Computed values

formula, symmetry, system, functional, remark, result, lab value
TaNbWC3, P-62m, -, RPBE, -, calculated energy gap 0.00 eV, -
chalcopyrite MgSiN2, I-42d, "+1% [001] uniaxial strain, lateral dimensions fixed", SCAN, doubtful: the differences between the cells may be largely numerical noise or rounding, me* 0.42 mₑ, -
ordered In0.8Al0.2P0.4Sb0.6, R3m, (0001) plane strained biaxially by +0.75%, GGA-PBEsol, -, V/N 30.0 Å³/atom, -
Li2Ga, P63/mmc, -, GGA-PBE, -, calculated density 2.869 g cm⁻³; lattice parameter a 4.536 Å; unit cell dimension c 5.433 Å, -
Hf2WSiO8, I-4m2, -, r²SCAN, doubtful, density of states within about 0.4 eV of the Fermi energy 0.420 states/eV per atom, -
NbVO4, Cmmm, uniaxial strain ε = +0.75% along [001], WC, -, density of states within about 0.2 eV of the Fermi energy 0.617 states/eV per atom; DOS spin polarization near EF 89.12 %; largest single-site spin moment (m_max) 1.658 Bohr magnetons, -
KTaO3, Pm-3m, (001) plane strained biaxially by -2.4%, GGA-PBEsol, -, "min. optical phonon freq. at Γ (imag. as negative) -143.9 cm⁻¹; average high-frequency dielectric constant 5.458; n_avg (long-wavelength limit, mean over directions) 2.336; birefringence n∥ − n⊥ relative to the optic axis 0.019", "unstrained KTaO3 (Pm-3m): electronic permittivity 4.592; unstrained KTaO3 (cubic perovskite, Pm-3m): refractive index 2.24 (at 633 nm, 298 K)"
MgZn5O6, Cm, -, MACE-MPA-0+D3(BJ) (machine-learned potential), without LO-TO splitting, ω_max(Γ) 561 cm⁻¹, -
SnSiO4, P-421m, -, PBE+D3, -, harmonic mean of the directional hole effective masses 1.628 mₑ, -
CoCrS2Br2, -, "2D sheet, both in-plane lattice constants changed by +1.6%", GGA-PBEsol, doubtful, WF 5.65 eV, -
ordered Hf0.75Ti0.25S2, I-42m, -, GGA-PBE, doubtful, me* 4.63 mₑ, -
TaMoN2, P-6m2, at 2 GPa, GGA-PBE, -, lattice parameter a 2.908 Å; unit cell dimension c 11.37 Å; calculated density 12.16 g cm⁻³; average nearest-neighbor distance ⟨dNN⟩ 2.193 Å; shortest Ta–neighbor distance in the first coordination shell 2.205 Å; d_max from Ta to its first coordination shell 2.230 Å, -
PtSeTe, P3m1, pressure: 1 GPa, GGA-PBE, -, calculated energy gap 0.00 eV, -
Rb2AgMnF6, Fm-3m, "+1.6% uniaxial strain along [111], other dimensions held", PET-OMat-S (machine-learned potential), -, strain energy per atom 0.866 meV/atom; σ_uniaxial (tensile > 0) 1.003 GPa, -
1T-HfS2, P-3m1, +2% uniaxial strain along [11-20], PET-OMat-S+D3(BJ) (machine-learned potential), without LO-TO splitting, ω_max(Γ) 331 cm⁻¹, "unstrained HfS2 (P-3m1): highest zone-centre phonon 336 cm⁻¹ (single crystal, Raman scattering)"
MgHfTa2O8, C2, -, GGA-PBE, -, formation energy from the elements -2.98 eV/atom, -
WV3SeTe7, Pm, -1% biaxial strain in the (001) plane, rev-vdW-DF2, -, V/N 23.6 Å³/atom, -
ordered LiBr0.5I0.5, R3m, -, PET-OMat-S (machine-learned potential), -, min. optical phonon freq. at Γ (imag. as negative) 32.86 cm⁻¹, -
ordered AlAs0.5Sb0.5, Pmn21, -, LDA, -, V/N 25.2 Å³/atom, -
ordered SrZr0.5Ti0.5O3, P4mm, -, mBJ, -, calculated direct band gap 3.323 eV, -
cubic PbHfO3, Pm-3m, -, GGA-PBE, -, me* 0.28 mₑ, -
WMo2Si6, C222, (010) plane strained biaxially by +3%, r²SCAN, -, V/N 14.0 Å³/atom, -
Ag2FeSnS4, I-42m, -, GGA-PBEsol, -, largest single-site spin moment (m_max) 3.018 Bohr magnetons, -
SnMgSSe, Pmm2, in the unit cell of PbMgSSe, revPBE, -, me* 0.65 mₑ, -
SiO2, P1, (001) plane strained biaxially by +0.5%, GGA-PBEsol, -, strain energy per atom 0.149 meV/atom; ⟨σ∥⟩ (tension positive) 0.399 GPa, -
KBiHf2O6, Pmm2, pressure: 10 GPa, HSE06@PBE, -, calculated direct band gap 5.370 eV, -
CuPTe2, P-4m2, -, SevenNet-0 (machine-learned potential), -, modulus of rigidity (Hill average) 5.91 GPa; E_Hill 16.87 GPa; second-order elastic constant C11 87.52 GPa; second-order elastic constant C12 71.52 GPa; second-order elastic constant C13 40.69 GPa; second-order elastic constant C33 28.05 GPa, -
TaNO, C2/m, +0.8% biaxial strain in the (001) plane, GGA-PBEsol, -, strain energy per atom 2.450 meV/atom; ⟨σ∥⟩ (tension positive) 3.874 GPa, -
Ga8SnGeO16, P-1, -1% biaxial strain in the (010) plane, SCAN, doubtful, harmonic mean of the directional hole effective masses 3.186 mₑ, -
NdOF, R-3m, in the unit cell of GdOF, GGA-PBEsol, -, largest single-site spin moment (m_max) 2.826 Bohr magnetons, -
AlBAs2, P3m1, -, PET-OMat-S+D3(BJ) (machine-learned potential), -, V/N 18.1 Å³/atom, -
ordered Na0.5Li0.5NbO3, R3, (11-20) plane strained biaxially by +3%, GGA-PBEsol, -, unit cell dimension c 15.26 Å; calculated density 4.177 g cm⁻³; average nearest-neighbor distance ⟨dNN⟩ 1.961 Å; shortest Li–neighbor distance in the first coordination shell 2.149 Å; d_max from Li to its first coordination shell 2.572 Å; ε⊥ (normal to the (11-20) plane) -1.788 %, -